Simulation summary

Within r²SCAN+rVV10, PbCrO4B (Pnma) is found to have a formation energy from the elements of -2.3 eV per atom. Within LDA, chromium aluminum carbide MAX phase is found to have a G of 153 GPa and an elastic modulus (E) of 371 GPa. Experimentally, Cr2AlC (P63/mmc) has a shear modulus of 105 GPa (polycrystal, ultrasonic speeds of sound) and a Young's modulus of 288 GPa (sample of density 5.1 g/cm3).